Computed values

At the QSGW level, rhombohedral Sb2Te3 (space group R-3m, rhombohedral) (on the r2SCAN+rVV10 structure) shows a calculated smallest direct gap of 0.49 eV.
At the CAM-B3LYP level, orthorhombic ZnAs (on the r2SCAN structure) shows a calculated smallest direct gap of 3.66 eV.
At the r2SCANh level, orthorhombic Al2W3O12 shows a calculated smallest direct gap of 6.02 eV.
At the vdW-DF-cx level, Cs2AgBiCl6 double perovskite (space group Fm-3m, cubic) shows a calculated smallest direct gap of 2.71 eV.
According to r2SCAN0, KCu4AsS4 (space group P21, monoclinic) (on the r2SCAN structure) has a calculated smallest direct gap of 3.13 eV.
At the HSE06+D3 level, the bismuth manganese telluride Bi2MnTe4 (space group R-3m, rhombohedral) (remark: D3 may have made this false) shows a calculated smallest direct gap of 0.97 eV. As measured, it has a band gap of 0.17 eV (single crystal, 30 K, infrared interband onset).
According to PBE0, Hg3AsS4Cl (space group P63mc, hexagonal) has a calculated smallest direct gap of 3.52 eV.
According to PBE0, the ruthenium selenide RuSe2 (space group Pa-3, cubic) has a calculated smallest direct gap of 2.37 eV.
According to CAM-B3LYP, Bi3(TeO6)(BO3) (space group P63) (on the r2SCAN structure) has a calculated smallest direct gap of 7.02 eV.
At the r2SCANh level, NaYTe4O10 (space group P42/nbc, tetragonal) shows a calculated smallest direct gap of 4.52 eV.
At the G0W0 from r2SCAN, plus r2SCAN's shift by spin-orbit coupling level, Ba5In4Te4S7 (space group Imm2, orthorhombic) (on the r2SCAN+rVV10 structure) shows a calculated smallest direct gap of 2.51 eV. Experimentally, it has a band gap of 2.13 eV (optical absorption edge).
According to r2SCAN+U, fluorite TbO2 (space group Fm-3m) (4f electrons in the valence) has a calculated smallest direct gap of 0.67 eV. Experimentally, it has a band gap of 2.0 eV (fluorite, powder, diffuse reflectance).
At the HSE06 with spin-orbit coupling level, AgBiP2S6 (space group P-1, triclinic) (on the r2SCAN+rVV10 structure) shows a calculated smallest direct gap of 1.78 eV. When it is measured, the band gap is 1.7 eV (powder, 295 K, diffuse reflectance).
According to LC-ωPBE, monoclinic Cu2GeS3 (on the r2SCAN structure) has a calculated smallest direct gap of 5.86 eV. In the lab, it shows a band gap of 1.59 eV (exciton photoluminescence).
According to PBEsol, Rb4Ge(P2S6)2 (space group C2/c) has a calculated smallest direct gap of 2.11 eV.
At the r2SCAN level, fayalite (Fe2SiO4) shows a calculated smallest direct gap of 0.50 eV.
At the HSEsol level, foordite SnNb2O6 shows a calculated smallest direct gap of 2.60 eV.
According to G0W0 from HSE06, the barium gallium selenide BaGa4Se7 (space group Pc, monoclinic) (on the r2SCAN+rVV10 structure) has a calculated smallest direct gap of 3.24 eV. Experimentally, BaGa4Se7 (Pc) has a band gap of 2.64 eV.
According to DD-r2SCANH with spin-orbit coupling, orthorhombic Ba2SiO4 (space group Pnma, orthorhombic) (on the r2SCAN structure) has a calculated smallest direct gap of 7.96 eV.
At the HSEsol level, double perovskite Ca2AlTaO6 shows a calculated smallest direct gap of 6.04 eV.
According to HSEsol, Ba3Dy2P4S16 (space group Pbcn) (remark: 4f levels left out) has a calculated smallest direct gap of 3.35 eV.
At the LDA level, lead chlorapatite (Pb5(PO4)3Cl) shows a calculated smallest direct gap of 3.47 eV.
According to r2SCANh, Pb4Ga4GeS12 (space group P-421c, tetragonal) (on the r2SCAN structure) has a calculated smallest direct gap of 3.33 eV. In experiments on it, the band gap is 2.35 eV (optical spectrum).
At the PBE0 level, rock salt NaCl (on the r2SCAN structure) shows a calculated smallest direct gap of 7.28 eV. As measured, it has a band gap of 9.0 eV.